DFT results

We ran HSE06@PBE on a free-standing 2D crystal of Ga5 In1 Te6 [Cm] (2 layers thick) and found that its conduction band minimum below the vacuum level is 3.4 eV.
We ran rigid-ion Morse (force field) on TiSnO4 [Pmn21] and found that its V/N is 11 A^3/atom.
We ran PW91 on the (110) surface plane of C1 Nb1 [F-43m] (8.6 Å thick film) and found that its electronic density of states near the Fermi level (within about 0.2 eV) is 0.402 states/eV per atom.
We ran PET-OMat-S (machine-learned potential) on Lu2Si2O7 [C2/m] and found that its V/N is 13 A^3/atom. In experiments on it, the volume is 12.51 Å³/atom (293 K, diffraction).